Calculated properties

With HSE, we obtain for Cs₂SrSn₂S₄ in C2/m a computed band gap of 1.41 eV.

Calculations on SrCd5O6 in C2/m with M05 yield a computed band gap of 2.48 eV.

With HSE, we obtain for TaNi6Zn in P-6m2 a computed band gap of 0.00 eV.

With HSE06+D3(BJ), we obtain for Te₄AsP₃Se₂ in Cm a computed band gap of 0.53 eV.

With HSE, we obtain for CaLaPd₂As₂ in P3̄m1 (+3.6% strain along the [112̄0] axis, no transverse cell relaxation) a computed band gap of 0.00 eV.

With PBEsol+D3(BJ), we obtain for MgHg₂Zn₃S₆ in Cm a computed band gap of 0.99 eV.

With GGA-PBEsol, we obtain for KGeH3 in P21/m a computed band gap of 2.25 eV.

Experiment gives ZrIrSb (F-43m) an optical gap of 1.9 eV (diffuse reflectance). With GGA-PBEsol, we obtain for ZrIrSb in F4̄3m (remark: doubtful: two programs disagree under PBEsol) a computed band gap of 1.43 eV.

With GGA-PBEsol, we obtain for ordered HgS₀.₅Se₀.₂₅Te₀.₂₅ in Cm a computed band gap of 0.00 eV.

With LDA, we obtain for L12 HfPt₃ in Pm3̄m a computed band gap of 0.00 eV.

With TM, we obtain for SrAg in Pm3̄m (in the unit cell of SrMg) a computed band gap of 0.00 eV.

With LAK, we obtain for Au₂CdSiTe₄ in I4̄2m a computed band gap of 0.00 eV.

With HSE, we obtain for In₆N₄PAs in P3m1 a computed band gap of 0.00 eV.

With mBJ, we obtain for Ga2Al4PNAs4 in Cm (+4.5% shear strain between [001] and [010]) a computed band gap of 1.09 eV.

With HSE, we obtain for CaS2 in C2/c a computed band gap of 2.28 eV.

With GGA-PBEsol, we obtain for Ga₄N₃As in P3m1 (+3% strain along the [11̄00] axis, no transverse cell relaxation) a computed band gap of 0.00 eV.

With B3LYP, we obtain for CaMnS₂O₈ in C2/m (in the unit cell of CaCoS₂O₈) a computed band gap of 5.60 eV.

With HSE, we obtain for BaPt₃Ag₂ in P6/mmm a computed band gap of 0.00 eV.

Calculations on stannite Ag₂CoSnS₄ (-0.8% (100) biaxial strain) with HISS yield a computed band gap of 2.19 eV.

In the lab, unstrained Cu3AsS4 (phase not stated) shows a band gap of 1.24 eV (298 K). With HISS, we obtain for Cu3AsS4 in P-43m (-1% uniaxial strain along [110]) (remark: doubtful) a computed band gap of 0.94 eV.

Calculations on Ti₄ZnInN₂ in P6̄m2 (under uniaxial strain of -1% in the [11̄00] direction) with rMS-RPBEl yield a computed band gap of 0.00 eV.

Calculations on CdSiF6 in Fm-3m (at 16 GPa) with HSE yield a computed band gap of 8.69 eV.

With SOGGA, we obtain for LaZnSbN in R3m a computed band gap of 0.00 eV.

With PBEsol+SOC, we obtain for CrNi₂ in P6₃/mmc a computed band gap of 0.00 eV.